{"formula": "orthorhombic-II HfO₂(0 0 1) surface", "case": "slab thickness = 6.5 Å", "xc": "r2SCAN meta-GGA", "electron affinity (EA) [eV]": 2.64, "experiment": "HfO2 (phase not stated): electron affinity 2.5 eV"}
{"formula": "PbSnSe₂(112̄0) surface", "sg": "No. 166", "case": "slab thickness = 6.5 Å", "xc": "PET-OMAD-S (machine-learned potential)", "surface energy γ [J/m^2]": 0.58}
{"formula": "ilmenite MgSnO₃", "case": "Li substituting for Mg, 1 of 8 replaced", "xc": "r2SCAN meta-GGA", "total magnetic moment per cell [μB]": 1, "maximum local spin moment [μB]": 0.137}
{"formula": "Ga4AlIn3Sb8", "sg": "R3m", "xc": "r2SCAN meta-GGA", "remark": "doubtful: it includes the strain energy of another functional's geometry", "energy of mixing ΔE_mix (reference states: GaAlSb₂ and GaInSb₂, both in space group R3m) [meV atom⁻¹]": 2.235}
{"formula": "SbBiSeTe₂", "sg": "No. 160", "case": "atomically thin sheet, number of layers: 1", "xc": "PET-OMat-S+D3(BJ) (machine-learned potential)", "cleaving energy [J/m^2]": 0.39}
{"formula": "SrCd₂Sb₂", "sg": "No. 164", "xc": "DFT (PBE)", "a [Å]": 4.794, "cell parameter along the c axis [Å]": 7.895, "ρ_calc [g/cm³]": 5.876, "mean nearest-neighbour distance [Å]": 3.015, "shortest interatomic contact [Å]": 2.919, "experiment": "a = 4.709, c = 7.822 Å (diffraction)"}
{"formula": "CaMgCdS₃", "sg": "No. 189", "xc": "BLYP", "cell volume per atom [Å^3/atom]": 24.5}
{"formula": "In₅GaSe₆", "case": "atomically thin sheet", "xc": "AM05", "remark": "doubtful", "electron affinity (EA) [eV]": 4.17}
{"formula": "In2GaSb3", "sg": "Imm2", "case": "(100) surface, 6.8 Å film", "xc": "HSE06 hybrid DFT", "IP [eV]": 4.97}
{"formula": "rhombohedral Bi₂Te₃", "xc": "DFT-LDA", "CBM effective mass [m0]": 0.09, "experiment": "electron mass 0.58 m_e (tetradymite, density-of-states)"}
{"formula": "GeSb₂Se₂Te₂", "sg": "No. 166", "case": "Br substituting for Se, 1 of 8 replaced", "xc": "TPSS", "density of states within about 0.4 eV of the Fermi energy [states/eV per atom]": 0.322}
{"formula": "Rb₂Pb₂Sn₂O₇", "sg": "No. 147", "xc": "DFT (PBEsol)", "cell volume per atom [Å^3/atom]": 21.4}
{"formula": "MgHg₃Zn₂O₆", "sg": "No. 156", "case": "Ga substituting for Zn (site 2 of 2), 1 of 6 replaced", "xc": "DFT-LDA", "remark": "doubtful: it includes the strain energy of another functional's geometry", "ΔE_sub [eV]": -1.68}
{"formula": "marcasite-type RuSb₂(1 0 0) surface", "case": "slab thickness = 15.0 Å", "xc": "DFT (PBE)", "vacuum work function [eV]": 4.54}
{"formula": "cubic RbCaF₃", "case": "neutral Rb vacancy, 40 atoms per supercell", "xc": "r²SCAN+D3(BJ)-ATM", "computed largest eigenvalue gap in the neighborhood of the Fermi level [eV]": 7.494, "computed highest occupied to lowest unoccupied eigenvalue gap [eV]": 0.000, "experiment": "undoped RbCaF3 (Pm-3m): band gap 10.9 eV"}
{"formula": "In₂AlP₂Sb", "sg": "No. 107", "xc": "SevenNet-0 (machine-learned potential)", "formation enthalpy [eV per atom]": -0.07}
{"formula": "W₂Mo(0 1 0) surface", "sg": "No. 69", "case": "slab thickness = 11.1 Å", "xc": "DFT (PBEsol)", "mean nearest-neighbour distance [Å]": 2.667, "distance between the top and bottom atomic planes of the slab [Å]": 8.744, "shortest interatomic contact [Å]": 2.644}
{"formula": "Heusler Ni₂MnSn(1 1 0) surface", "sg": "No. 225", "case": "slab thickness = 6.3 Å", "xc": "DFT-LDA", "vacuum work function [eV]": 4.62}
{"formula": "Zr₂TaNb₂N₅", "sg": "No. 44", "xc": "r2SCAN meta-GGA", "a [Å]": 3.162, "b lattice parameter [Å]": 4.454, "cell parameter along the c axis [Å]": 15.97, "ρ_calc [g/cm³]": 9.144, "mean nearest-neighbour distance [Å]": 2.215, "average bond length from Zr to its 6 closest atoms [Å]": 2.238}
{"formula": "Ta₂O₅(0 1 0) surface", "sg": "No. 65", "case": "slab thickness = 6.5 Å", "xc": "r2SCAN meta-GGA", "surface energy γ [J/m^2]": 0.82}
{"formula": "Pb₅SSe₂Te₂", "sg": "No. 160", "xc": "DFT (PBEsol)", "a [Å]": 4.381, "cell parameter along the c axis [Å]": 53.62, "ρ_calc [g/cm³]": 8.278, "mean nearest-neighbour distance [Å]": 3.062, "shortest interatomic contact [Å]": 2.982}
{"formula": "hexagonal La₂O₃(0001) surface", "sg": "No. 164", "case": "slab thickness = 12.1 Å", "xc": "DFT (PBEsol)", "electron affinity (EA) [eV]": 1.55, "experiment": "La2O3 (P-3m1): electron affinity 1.9 eV"}
{"formula": "3C-SiC", "sg": "F-43m", "case": "(110) surface, 7.7 Å film, hydrogen-capped", "xc": "PBEsol+D3", "computed E_g [eV]": 1.94, "experiment": "bulk SiC (3C, F-43m): band gap 2.23 eV (300 K)"}
{"formula": "ordered InSe₀.₅S₀.₅", "sg": "No. 156", "case": "atomically thin sheet, number of layers: 1", "xc": "PBE+D3", "remark": "doubtful", "IP [eV]": 6.26}
{"formula": "InGa₂AlO₆", "sg": "No. 146", "case": "Pb substituting for In, 1 of 4 replaced", "xc": "MACE-MPA-0 (machine-learned potential)", "ΔE_sub [eV]": 2.41}
{"formula": "HfTi2Nb3C6", "sg": "C2/m", "xc": "MACE-MPA-0 (machine-learned potential)", "cell volume per atom [Å^3/atom]": 11.2}
{"formula": "ordered TiSi₀.₅Sn₀.₅(1 0 0) surface", "sg": "No. 31", "case": "slab thickness = 5.7 Å", "xc": "PET-MAD-S 1.6 (machine-learned potential)", "surface energy γ [J/m^2]": 1.59}
{"formula": "KMo3Te3", "sg": "P63/m", "xc": "DFT (PBEsol)", "a [Å]": 9.568, "cell parameter along the c axis [Å]": 4.567, "experiment": "a = 9.6, c = 4.6 Å"}
{"formula": "ordered W₀.₅Mo₀.₅Te₂", "sg": "No. 6", "case": "atomically thin sheet, number of layers: 1", "xc": "DFT-LDA", "remark": "doubtful: it includes the strain energy of another functional's geometry", "formation enthalpy [eV per atom]": -0.15}
{"formula": "CoCuSn₂(101̄0) surface", "sg": "No. 164", "case": "slab thickness = 3.4 Å", "xc": "RPBE", "vacuum work function [eV]": 4.10}
{"formula": "Cu2InAlO4", "sg": "P-3m1", "case": "(10-10) surface, 5.4 Å film", "xc": "r²SCAN+rVV10", "surface energy γ [J/m^2]": 0.93}
{"formula": "ordered Sn₀.₁₂₅Si₀.₃₇₅Ge₀.₅", "sg": "No. 156", "case": "neutral Si vacancy (site 3 of 3), 32 atoms per supercell", "xc": "DFT-LDA", "average outward breathing displacement of the defect's nearest neighbours [Å]": -0.256, "max. displacement of host atoms [Å]": 0.523}